- MgInO(BO3) in Pnma: r2SCAN ΔE<sub>f</sub> -2.5 eV per atom
- KBaZrSbO<sub>6</sub> in P4/nmm: r2SCAN ΔE<sub>f</sub> -2.7 eV per atom
- NaTlF4 in P3: r2SCAN+rVV10 volume per atom 12 Å^3/atom
- ThCuAu8 in Cmcm: r2SCAN ΔE<sub>f</sub> -0.3 eV per atom
- Se<sub>7</sub>S<sub>2</sub> in C2, (11-1)-oriented surface: r2SCAN+rVV10 specific surface energy 0.2 J/m²
- LiAlGe<sub>2</sub>N<sub>4</sub> in I-42m: r2SCAN net spin moment 0.0 μ_B/atom
- SrRhGa4 in Pmma, (101) surface: r2SCAN specific surface energy 1.1 J/m²
- Pt<sub>2</sub>Se<sub>3</sub> in R-3m: r2SCAN+rVV10 volume per atom 20 Å^3/atom
- CoGe in P6<sub>3</sub>/mcm, spin polarization neglected: r2SCAN calculated bandgap energy 0.0 eV [experimental value: CoGe (P213): band gap 0 eV (metallic, no gap)]
- OsNb<sub>8</sub>Mo<sub>3</sub>O<sub>32</sub> in P1, (201)-oriented surface: r2SCAN specific surface energy 0.7 J/m²
- NbW<sub>2</sub>O<sub>8</sub> in P2<sub>1</sub>2<sub>1</sub>2<sub>1</sub>: r2SCAN+U OER overpotential 2.27 V, ΔG_O* − ΔG_OH* 0.22 eV, ΔG_OH* -0.59 eV, abs(ΔG_O* − ΔG_OH* − 1.6 eV) 1.38 eV
- Zn<sub>3</sub>Sn<sub>5</sub>Ge<sub>2</sub>P<sub>6</sub> in I-43m: r2SCAN ΔE<sub>f</sub> -0.2 eV per atom
- MgHfN<sub>2</sub> in I4<sub>1</sub>/amd: r2SCAN crystallographic density D<sub>x</sub> 8.59 g/cc, formation energy with respect to competing phases -158 meV atom⁻¹, cohesive energy (E<sub>coh</sub>) 6.09 eV per atom
- MnScHf<sub>2</sub>N<sub>4</sub> in P4/mmm: r2SCAN bulk modulus B<sub>0</sub> 237 GPa
- Cu(NH<sub>3</sub>)<sub>2</sub>Br in C2/c: HSE06 calculated E<sub>g</sub> (direct) 3.50 eV, calculated band gap with SOC 3.49 eV
- Ba<sub>4</sub>Ti<sub>6</sub>CO<sub>13</sub> in I4/mmm: r2SCAN net spin moment 0.0 μ_B/atom
- CuAlF<sub>6</sub> in P2<sub>1</sub>/c: r2SCAN+rVV10 volume per atom 10 Å^3/atom
- Ag3TaS4 in P-43m, elements: metals: r2SCAN lowest antisite pair formation energy 3.32 eV
- Ba<sub>3</sub>Sr<sub>2</sub>Sc<sub>4</sub>NbO<sub>13</sub> in P-1: r2SCAN ΔE<sub>f</sub> -3.3 eV per atom
- Na<sub>2</sub>RaBa<sub>2</sub>HgAs<sub>2</sub>S<sub>2</sub> in P-3m1: r2SCAN crystallographic density D<sub>x</sub> 4.95 g/cc, cohesive energy (E<sub>coh</sub>) 3.35 eV per atom
- KCuSnTe<sub>2</sub> in Pnma, (112)-oriented surface: r2SCAN+rVV10 (remark: perhaps lowered by a distortion) specific surface energy 0.3 J/m²
- HfPt<sub>6</sub>Ag in R3m: r2SCAN net spin moment 0.0 μ_B/atom
- LiAgAl<sub>2</sub>S<sub>4</sub> in I-4, (110)-oriented surface: r2SCAN specific surface energy 0.6 J/m²
- SrLa2AlO4N in I4/mcm: HSE06 net spin moment 0.0 μ_B/atom
- Hf4ZnC2Bi2 in R3m: r2SCAN ΔE<sub>f</sub> -0.6 eV per atom
- RuPt in P4/nmm, (102)-oriented surface: r2SCAN electron work function 5.3 eV
- Ti<sub>5</sub>Ga<sub>2</sub> in P2<sub>1</sub>/m, (30-1)-oriented surface: PBEsol specific surface energy 2.1 J/m²
- ZnBeS<sub>2</sub> in I-42d, (102)-oriented surface: r2SCAN+rVV10 ionisation energy 6.6 eV
- Sr<sub>8</sub>SiTe<sub>5</sub>Br<sub>2</sub> in I4/mmm: r2SCAN+rVV10 volume per atom 36 Å^3/atom
- Ti<sub>2</sub>CoAl<sub>3</sub> in P4/mmm: r2SCAN ΔE<sub>f</sub> -0.5 eV per atom
- Tm4Rh7Ge6 in Im-3m, (111) surface: r2SCAN ΔE<sub>ads</sub> of undissociated CH<sub>4</sub> at the r²SCAN level -0.24 eV
- Lu8Hf6O23 in P1, no spin: r2SCAN ΔE<sub>f</sub> -3.8 eV per atom